DFT results

| Crystal | Symmetry | System | Functional | Remark | Result | measured |
|---|---|---|---|---|---|---|
| copper(II) metasilicate (CuSiO3) | Pmn2_1 | at 2 GPa | r2SCAN+D4 | - | density of states within about 0.2 eV of the Fermi level 0.294 states/eV per atom | - |
| TiMoCo2Al4 | Pmm2 | - | EAM (force field) | without LO-TO splitting | top optical phonon 314 cm⁻¹ | - |
| InAuB2C2 | P-3m1 | - | GGA-PBEsol | - | density of states within about 0.2 eV of the Fermi level 0.234 states/eV per atom | - |
| nickel monosilicide (NiSi) | Pm-3m | on the lattice of NiGa | GGA-PBE | - | net moment 0.00 μB per atom | - |
| Hg2Mn4Se5Te | P3m1 | - | r²SCAN | - | energy of formation -0.64 eV per atom | - |
| Li2TaNbO6 | R3 | +2.25% biaxial strain in the (11-20) plane, other dimensions held | GGA-PBE | - | mean electron mass 1.06 electron masses | - |
| MgSnS2 | P4/nmm | at 6 GPa | optB88-vdW | - | mean electron mass 0.38 electron masses | - |
| Hf3ZrO8 | Amm2 | +1.5% biaxial strain in the (001) plane, other dimensions held | GGA-PBE | doubtful | hole mass (harmonic mean over directions) 1.492 m_e; energy relative to the unstrained cell 8.446 meV/atom | - |
| V2MoRu | Fm-3m | - | r²SCAN | - | lowest optical phonon at the zone centre (negative if imaginary) 200.1 cm⁻¹ | - |
| CuBr-IV | P4/nmm | +2.25% biaxial strain in the (001) plane, other dimensions held | PBE+D3(BJ) | - | longest distance from Cu to its first shell of neighbours 2.745 Å | - |
| Co2GaAl | P4/mmm | - | GGA-PBE | - | density of states at the Fermi level 0.518 states/eV per atom; mean Fermi velocity 2.564 10⁵ m/s | - |
| W2MoSi6 | Fmmm | +0.8% uniaxial strain along [010] | GGA-PBE | - | volume 13.7 Å³ per atom | - |
| Zn4InGaO7 | P6_3/mmc | +2.4% biaxial strain in the (0001) plane | HSE03 | - | calculated smallest direct gap 2.343 eV | - |
| Sc2Ni4Al3C3 | Cmcm | - | GGA-PBE | - | energy of formation -0.20 eV per atom | - |
| NbW3Se8 | P-6m2 | - | GFN1-xTB (tight binding) | - | bulk modulus 54 GPa | - |
| CoPdGeSi | Pmn2_1 | - | GGA-PBEsol | - | density 8.120 g/cm³; mean distance to the nearest neighbour 2.340 Å; lattice constant a 3.312 Å; lattice constant b 5.433 Å; lattice constant c 6.048 Å; mean distance from the Pd site to its 10 nearest neighbours 2.606 Å | - |
| gallium(III) phosphide (GaP) | R-3m | +1.5% biaxial strain in the (0001) plane, other dimensions held | GGA-PBE | - | energy relative to the unstrained cell 5.245 meV/atom; mean in-plane stress, positive in tension 2.499 GPa | - |
| CrPbO4 | Cmmm | +1% biaxial strain in the (001) plane | GGA-PBEsol | - | net moment 0.33 μB per atom | - |
| Ca4Te3Se | Pm-3m | - | GGA-PBEsol | - | energy of formation -1.72 eV per atom | - |
| MnCoFe6 | Pmm2 | - | MEAM (force field) | - | shear modulus (Hill average) 53.96 GPa; Young's modulus (Hill average) 146.8 GPa | - |
| cubic strontium titanium oxide | - | - | GW (G0W0 from PBE) | - | calculated band gap 3.19 eV | band gap 3.25 eV (cubic perovskite) |
| iron(II) aluminate (FeAl2O4) | Fd-3m | -2% uniaxial strain along [110] | GGA-PBE | - | volume 9.8 Å³ per atom | unstrained FeAl2O4 (Fd-3m): volume 9.69 Å³/atom (diffraction) |
| Sr2TiZrSe6 | P4/mmm | - | LAK | doubtful: it includes the strain energy of another functional's geometry | energy of formation -1.44 eV per atom | - |
| Mo3RuNi2Si3 | P3m1 | - | GGA-PBE | - | energy of formation -0.05 eV per atom | - |
| rock salt zinc(II) oxide | Fm-3m | - | GGA-PBEsol | - | energy of formation -1.38 eV per atom | ZnO (P63mc): formation enthalpy -348.28 kJ/mol (298.15 K) |
| Co3LaB | Pm-3m | - | MACE-MPA-0 (machine-learned potential) | - | volume 13.3 Å³ per atom | - |
| In4P3As | Cm | +0.5% biaxial strain in the (001) plane | r²SCAN | - | lattice constant a 15.68 Å; lattice constant b 4.225 Å; lattice constant c 7.265 Å; density 4.903 g/cm³; mean distance to the nearest neighbour 2.571 Å; shortest distance from In to its first shell of neighbours 2.557 Å | - |
| wurtzite aluminium antimonide | P6_3mc | - | GW (G0W0 from PBE) | - | calculated band gap 1.58 eV | AlSb (F-43m): band gap 1.6 eV |
| Pb2RuSnO6 | P4/mmm | - | MACE-MPA-0 (machine-learned potential) | without LO-TO splitting | top optical phonon 704 cm⁻¹ | - |
| Na2TaNbO6 | P4/mmm | - | r²SCAN | - | shear modulus (Hill average) 116.9 GPa; Young's modulus (Hill average) 294.9 GPa; elastic constant C11 463.2 GPa; elastic constant C12 77.72 GPa; elastic constant C13 77.67 GPa | - |
| hexagonal niobium disilicide | - | +1.5% uniaxial strain along [1-100] | AM05 | - | density of states within about 0.2 eV of the Fermi level 0.384 states/eV per atom | - |
| MnOTe | Imm2 | -1% biaxial strain in the (001) plane | MACE-MPA-0 (machine-learned potential) | - | volume 24.0 Å³ per atom | - |